DFT results

* 3R-copper aluminum oxide: r2SCAN, quasi-harmonic to first order mean linear thermal expansion at 300 K by r2SCAN 6.4 10⁻⁶/K, mean linear thermal expansion from 300 to 1000 K by r2SCAN 8.4 10⁻⁶/K, mean Grüneisen parameter at 300 K by r2SCAN 1.16, thermal pressure coefficient at 300 K by r2SCAN 3.40 MPa/K; vs measured: linear thermal expansion coefficient = 11.2 10⁻⁶/K (delafossite, along a, 298 to 1273 K)
* alumotantite (aluminum tantalate): r2SCAN, quasi-harmonic to first order mean linear thermal expansion at 300 K by r2SCAN 4.4 10⁻⁶/K, mean linear thermal expansion from 300 to 1000 K by r2SCAN 5.8 10⁻⁶/K, mean Grüneisen parameter at 300 K by r2SCAN 1.17, thermal pressure coefficient at 300 K by r2SCAN 3.35 MPa/K
* Li4ZnGa2 in Cmcm: r2SCAN, quasi-harmonic to first order mean linear thermal expansion at 300 K by r2SCAN 29.6 10⁻⁶/K, mean Grüneisen parameter at 300 K by r2SCAN 1.39, thermal pressure coefficient at 300 K by r2SCAN 3.46 MPa/K
* PtHfO4 in Pmn2_1: r2SCAN, quasi-harmonic to first order mean linear thermal expansion at 300 K by r2SCAN 3.6 10⁻⁶/K, mean linear thermal expansion from 300 to 1000 K by r2SCAN 4.9 10⁻⁶/K, mean Grüneisen parameter at 300 K by r2SCAN 0.90, thermal pressure coefficient at 300 K by r2SCAN 2.35 MPa/K
* CaPtO3 in Cmcm: r2SCAN, quasi-harmonic to first order mean linear thermal expansion at 300 K by r2SCAN 7.4 10⁻⁶/K, mean linear thermal expansion from 300 to 1000 K by r2SCAN 8.9 10⁻⁶/K, mean Grüneisen parameter at 300 K by r2SCAN 1.32, thermal pressure coefficient at 300 K by r2SCAN 3.61 MPa/K; vs measured: Grüneisen parameter = 1.16 (291 K, expansion and compression by neutron powder diffraction)
* MnSe (manganese selenide) in P6_3/mmc: r2SCAN, quasi-harmonic to first order mean linear thermal expansion at 300 K by r2SCAN 16.4 10⁻⁶/K, mean linear thermal expansion from 300 to 1000 K by r2SCAN 16.8 10⁻⁶/K, mean Grüneisen parameter at 300 K by r2SCAN 1.72, thermal pressure coefficient at 300 K by r2SCAN 3.45 MPa/K
* Mg4B6O13 in I-43m: r2SCAN, quasi-harmonic to first order mean linear thermal expansion at 300 K by r2SCAN 3.1 10⁻⁶/K, mean linear thermal expansion from 300 to 1000 K by r2SCAN 5.4 10⁻⁶/K, mean Grüneisen parameter at 300 K by r2SCAN 0.67, thermal pressure coefficient at 300 K by r2SCAN 1.64 MPa/K
* Al10Si2O19 in Pm: r2SCAN, quasi-harmonic to first order mean linear thermal expansion at 300 K by r2SCAN 2.9 10⁻⁶/K, mean linear thermal expansion from 300 to 1000 K by r2SCAN 4.5 10⁻⁶/K, mean Grüneisen parameter at 300 K by r2SCAN 0.42, thermal pressure coefficient at 300 K by r2SCAN 0.97 MPa/K
* MnCrSe2 in C2/m: r2SCAN, quasi-harmonic to first order mean linear thermal expansion at 300 K by r2SCAN 17.9 10⁻⁶/K, mean linear thermal expansion from 300 to 1000 K by r2SCAN 17.7 10⁻⁶/K, mean Grüneisen parameter at 300 K by r2SCAN 1.49, thermal pressure coefficient at 300 K by r2SCAN 2.99 MPa/K
* beta-tantalum oxynitride in P2_1/c: r2SCAN, quasi-harmonic to first order mean linear thermal expansion at 300 K by r2SCAN 4.5 10⁻⁶/K, mean linear thermal expansion from 300 to 1000 K by r2SCAN 5.7 10⁻⁶/K, mean Grüneisen parameter at 300 K by r2SCAN 1.40, thermal pressure coefficient at 300 K by r2SCAN 3.85 MPa/K
* rutile germanium dioxide in P4_2/mnm: r2SCAN, quasi-harmonic to first order mean linear thermal expansion at 300 K by r2SCAN 5.3 10⁻⁶/K, mean linear thermal expansion from 300 to 1000 K by r2SCAN 7.0 10⁻⁶/K, mean Grüneisen parameter at 300 K by r2SCAN 1.24, thermal pressure coefficient at 300 K by r2SCAN 3.72 MPa/K; vs measured: linear thermal expansion coefficient = 4.51 10⁻⁶/K (tetragonal, 300 K, directional average), Grüneisen parameter = 1.166 (rutile, 293 K, thermal, from Hill average bulk modulus, ultrasonic pulse)
* Zr3GeO8 in I-42m: r2SCAN, quasi-harmonic to first order mean linear thermal expansion at 300 K by r2SCAN 6.2 10⁻⁶/K, mean linear thermal expansion from 300 to 1000 K by r2SCAN 7.5 10⁻⁶/K, mean Grüneisen parameter at 300 K by r2SCAN 1.43, thermal pressure coefficient at 300 K by r2SCAN 3.96 MPa/K
* ScV(BO3)2 in R-3: r2SCAN, quasi-harmonic to first order mean linear thermal expansion at 300 K by r2SCAN 5.1 10⁻⁶/K, mean linear thermal expansion from 300 to 1000 K by r2SCAN 6.5 10⁻⁶/K, mean Grüneisen parameter at 300 K by r2SCAN 1.02, thermal pressure coefficient at 300 K by r2SCAN 2.74 MPa/K
* CaAl2O4 in P21/c: r2SCAN, quasi-harmonic to first order mean linear thermal expansion at 300 K by r2SCAN 8.7 10⁻⁶/K, mean linear thermal expansion from 300 to 1000 K by r2SCAN 10.3 10⁻⁶/K, mean Grüneisen parameter at 300 K by r2SCAN 0.96, thermal pressure coefficient at 300 K by r2SCAN 2.19 MPa/K; vs measured: linear thermal expansion coefficient = 6.5 10⁻⁶/K (273 to 1073 K)
* HfZrNbAl in Amm2: r2SCAN, quasi-harmonic to first order mean linear thermal expansion at 300 K by r2SCAN 7.9 10⁻⁶/K, mean linear thermal expansion from 300 to 1000 K by r2SCAN 8.5 10⁻⁶/K, mean Grüneisen parameter at 300 K by r2SCAN 1.40, thermal pressure coefficient at 300 K by r2SCAN 2.86 MPa/K
* Ba7Cl2F12 in P-6: r2SCAN, quasi-harmonic to first order mean linear thermal expansion at 300 K by r2SCAN 22.3 10⁻⁶/K, mean Grüneisen parameter at 300 K by r2SCAN 1.89, thermal pressure coefficient at 300 K by r2SCAN 3.75 MPa/K